First-principles data

β-cadmium tellurite, using the r²SCAN-relaxed structure / PBE0 / theoretical electronic band gap: 4.5 eV [observed: CdTeO3 (phase not stated): band gap 3.9 eV (direct)]
tin hexaselenohypodiphosphate (P2_1/c), geometry optimized at the r²SCAN+rVV10 level / QSGW with the vertex / theoretical electronic band gap: 2.1 eV [observed: band gap 1.73 eV (single crystal)]
orthoferrite TmFeO3 / HSE06+D3 (remark: 4f levels left out) / theoretical electronic band gap: 3.6 eV
orthorhombic silver(I) sulfate / HSE06+D3 / theoretical electronic band gap: 3.2 eV [observed: band gap 3.86 eV (orthorhombic, powder, 300 K, UV-vis-NIR diffuse reflectance)]